Computed values

1. Ga4TeSe2S (P3m1, No. 156), P3m1 ordering, 0% unlike pairs: PBE+D3(BJ) mean atomic volume 25.0 Å³/atom
2. FeCaBa2O4 (Pmmm, No. 47): SevenNet-0 (machine-learned potential) mean atomic volume 17.9 Å³/atom
3. Fe2B (I4/mcm): DFT (PBE) (remark: doubtful) mean atomic volume 9.1 Å³/atom; vs measured: volume 9.24 Å³/atom (diffraction)
4. MoNiBa2Se6 (Fm-3m, No. 225), under 6 GPa pressure: DFT (PBEsol) mean atomic volume 22.2 Å³/atom
5. Na5Cl4Br (R-3m), +1.2% biaxial strain in the (11-20) plane: DFT (PBEsol) mean atomic volume 23.2 Å³/atom
6. Al3Ga3N5Sb (Cm, No. 8): PBE+D4 mean atomic volume 13.4 Å³/atom
7. TiSiC2 (P63mc, No. 186), under 4 GPa pressure: DFT (PBE) mean atomic volume 11.6 Å³/atom
8. ZnMgO2 (P3m1, No. 156): DFT (PBEsol) mean atomic volume 11.9 Å³/atom
9. C40 VSi2 (P6422), -1.5% uniaxial strain along [11-20]: DFT (PBE) mean atomic volume 12.6 Å³/atom; vs measured: unstrained VSi2 (P6422): volume 12.82 Å³/atom (diffraction)
10. boron nitride (Fmm2, No. 42): r2SCAN+rVV10 mean atomic volume 8.9 Å³/atom; vs measured: BN (F-43m): volume 5.91 Å³/atom (diffraction)
11. CuAgO (Cmme, No. 67), under 5 GPa pressure: PET-OMAD-S (machine-learned potential) mean atomic volume 13.1 Å³/atom
12. B2 cobalt aluminide: SevenNet-l3i5 (machine-learned potential) mean atomic volume 11.6 Å³/atom
13. ZrCeBa2O6 (P4/mmm, No. 123): DFT (PBEsol) mean atomic volume 16.0 Å³/atom
14. TiNbN2 (P4/mmm, No. 123), ε_biax = -2% in the (100) plane: DFT (PBEsol) mean atomic volume 9.7 Å³/atom
15. TiHfEu2O6 (Fm-3m, No. 225): PBE+U mean atomic volume 13.2 Å³/atom
16. Zr6CP5 (C2/m): SevenNet-l3i5 (machine-learned potential) mean atomic volume 17.6 Å³/atom